Computed values

indium phosphide, ε_biax = +2% in the (001) plane, all other strains zero | HSE | theoretical energy gap 1.02 eV; vs observed: unstrained InP (zinc blende, F-43m): band gap 1.34 eV (300 K)
SiGe₇ (space group P4̄3m, No. 215), ε_biax = +1.6% in the (111) plane, all other strains zero | LDA (remark: doubtful: so small a gap may close between the k-points) | theoretical energy gap 0.05 eV
Al₃GaP₂As₂ (space group Fmm2, No. 42) | GW (G0W0 from PBEsol) | theoretical energy gap 1.87 eV
HfZr₂NbO₈ (space group P4̄m2, No. 115), ε_biax = -0.75% in the (001) plane | r²SCAN | theoretical energy gap 0.00 eV
tungsten disulfide (space group P6₃/mmc, No. 194), under an applied pressure of 3 GPa | GFN1-xTB (tight binding) | theoretical energy gap 1.67 eV; vs observed: WS2 (P63/mmc) at ambient pressure: band gap 1.4 eV (indirect, bulk)
gallium antimonide, under an applied pressure of 4 GPa | HSE06@PBE | theoretical energy gap 0.94 eV; vs observed: GaSb (zincblende, F-43m) at ambient pressure: band gap 0.75 eV (300 K)
magnesium tin nitride (space group I4̄2d, No. 122) | GLLB-SC | theoretical energy gap 2.44 eV; vs observed: MgSnN2 (alloy, Fm-3m): band gap 2.3 eV
CaCd₂ZnO₄ (space group Pm, No. 6), Pm ordering, 46% unlike pairs | HSE06@PBE | theoretical energy gap 2.00 eV
TaW3Si8 (space group Immm) | r²SCAN | theoretical energy gap 0.00 eV
NiPdGeSi (space group Pm), +1% biaxial strain in the (100) plane | GGA-PBE | theoretical energy gap 0.00 eV
TaSbO5 (space group I4mm), at 6 GPa | LAK | theoretical energy gap 2.42 eV
Ga₂TeSe (space group P6₃mc, No. 186) | GW (G0W0 from PBE) (remark: doubtful: the step to a band edge, which was taken from another method's bands, may not hold here) | theoretical energy gap 0.85 eV; vs observed: GaTe0.5Se0.5 (alloy, monoclinic, C2/m): band gap 1.8 eV (nanostructure, photoluminescence)
Sr₂NbGaO₆ (space group Fm3̄m, No. 225) | PBE+rVV10L | theoretical energy gap 3.27 eV; vs observed: Sr2NbGaO6 (I4/m): band gap 3.8 eV (powder, diffuse reflectance)
ZrMoS₄ (space group Cm, No. 8), at the lattice parameters of TiMoS₄ | optB88-vdW | theoretical energy gap 0.00 eV
NbTaO₄ (space group Cmmm, No. 65), under an applied pressure of 2 GPa | GGA-PBE | theoretical energy gap 0.00 eV
Ba₃TiO₅ (space group I4/mcm, No. 140) | PBEsol0 | theoretical energy gap 4.74 eV
hafnium germanate (space group I4̄m2, No. 119) | HSEsol | theoretical energy gap 4.46 eV
scandium arsenate (space group I4̄, No. 82) | PBE0 | theoretical energy gap 7.16 eV
zinc blende boron antimonide | PBE0@PBE | theoretical energy gap 1.82 eV
Mg₂ZnO₃ (space group Immm, No. 71) | RPBE+D3 | theoretical energy gap 2.74 eV
gallium(II) sulfide, atomically thin sheet, -3% in-plane biaxial strain | HSE06@PBE | theoretical energy gap 3.57 eV
GaAl₂P₃ (space group P3m1, No. 156) | HSE06@PBE | theoretical energy gap 2.26 eV
Na₆SiWO₈ (space group P2, No. 3), ε_biax = +0.5% in the (100) plane | r²SCAN0 | theoretical energy gap 5.57 eV
Li₂Zn₂PAs (space group R3m, No. 160), ε_biax = +3.6% in the (0001) plane, all other strains zero | HSE06@PBE | theoretical energy gap 1.26 eV